Calculated properties

Measurements on EuBr3 (Cmcm) find a density of 5.4 g/cm³ (orthorhombic) and a = 4.012 Å (Guinier powder X-ray diffraction, on the paper's own axes). With rev-vdW-DF2, we obtain for orthorhombic europium tribromide [No. 63] a ρ of 5.564 g/cm^3, a mean nearest-neighbor separation of 2.961 Å, a lattice parameter a of 4.086 Å, a unit cell dimension b of 12.59 Å, a lattice parameter c of 9.092 Å and a ⟨d<sub>NN</sub>⟩ (Eu site, 8-fold coordination) of 3.018 Å. With HSE12s, we obtain for rhombohedral CaFeSb<sub>2</sub>O<sub>6</sub> [No. 146] a calculated band gap of 2.07 eV. Calculations on tetragonal ScNb<sub>4</sub>Fe<sub>5</sub> [No. 123] (uniaxial strain ε = +2.4% along [100]) with vdW-DF2 yield a density of states N(E) averaged over approximately E<sub>F</sub> ± 0.2 eV of 0.866 states/eV per atom, a spin polarization P close to the Fermi level of 59.24 % and a maximum spin magnetic moment on a single atom of 1.082 μB. With MACE-MPA-0 (machine-learned potential), we obtain for Hf6NO [P3] a transverse sound velocity v<sub>t</sub> of the polycrystalline aggregate of 2.222 km/s and a Θ<sub>D</sub> (elastic) of 286.7 K.